HSE06 predicts that C15 NbCo2 [Fd-3m] has an average volume per atom of 12.3 Å^3/atom. In experiments on NbCo2 (Fd-3m), the volume is 12.95 Å³/atom (diffraction). r²SCAN gives Rb2CaSe2O8 [R-3m] (remark: doubtful) a directionally averaged hole effective mass (harmonic mean) of 4.906 m_e. vdW-DF2 gives Hf6NiAs2 [P-62m] an electronic density of states near the Fermi level (within about 0.2 eV) of 0.647 states/eV per atom. EAM (force field) predicts that TiTa2Mo [Immm] (remark: without LO-TO splitting) has a highest phonon wavenumber at q = 0 (without LO–TO splitting) of 258 cm⁻¹. r2SCAN-L gives Fe2Rh3Pt2Ni [Pmm2] (with the lattice vectors of Fe2Co3Pt2Ni) (remark: doubtful) an electronic density of states near the Fermi level (within about 0.2 eV) of 1.146 states/eV per atom. MACE-MPA-0 (machine-learned potential) predicts that Hf3Ti2C2N3 [R3m] has a C44 of 172.3 GPa, a Poisson's ratio (Hill) of 0.228, a longitudinal sound velocity v_l (polycrystalline) of 6.816 km s⁻¹, a transverse sound velocity v_t of the polycrystalline aggregate of 4.045 km s⁻¹ and a Debye temperature (elastic) of 597.3 K. In the lab, Hf3Ti2C2N3 (alloy, Fm-3m) shows a Poisson's ratio of 0.2 (sound velocity). r2SCAN+rVV10 predicts that CeCoSi [P4/nmm] (-0.75% axial strain in the [001] direction) has an electronic density of states near the Fermi level (within about 0.2 eV) of 1.035 states/eV per atom, a DOS spin polarization near E_F of 79.44 % and a largest local magnetic moment (spin contribution) of 0.659 μB. r²SCAN gives Mg2Cd5Te7 [R3m] a computed E_gap of 1.49 eV. AM05 predicts that FeNi7B4 [Cmm2] (+4.5% [001]/[010] shear strain) has a magnetization M of 0.15 μB per atom. r²SCAN gives Sr4AuCu3 [Pmm2] an electronic density of states near the Fermi level (within about 0.2 eV) of 0.527 states/eV per atom. sX-LDA gives Si3Ge4 [C2/m] (4 GPa) a computed lowest direct bandgap of 1.128 eV. GGA-PBEsol gives Ni [Pm-3n] an average volume per atom of 10.6 Å^3/atom. Measurements on Ni (Fm-3m) find a volume of 10.94 Å³/atom (293 K, diffraction). GFN1-xTB (tight binding) gives VPd7 [I4/mmm] (under biaxial strain of +3% in the (110) plane, other dimensions fixed) a strain energy of 26.37 meV atom⁻¹ and an average in-plane stress (tensile positive) of 8.111 GPa. rev-vdW-DF2 gives PbSnTe2 [P-1] (P-1 order) a theoretical density of 7.329 g/cm3, an average nearest-neighbor distance of 2.990 Å, a length of lattice vector a of 8.118 Å, a cell length b of 8.124 Å and a c-axis lattice parameter of 9.045 Å. HSE06 predicts that CsCl-type SrO (10 GPa) has a conduction-band effective mass of 0.47 m_e. Experimentally, SrO (Fm-3m) at ambient pressure has an electron mass of 0.77 m_e (polaron, Hall mobility). rev-vdW-DF2 predicts that Cr3MnSe8 [R-3m] (-3% (0001) biaxial strain) has a perpendicular strain ε_⊥ along the (0001) normal of 3.584 %.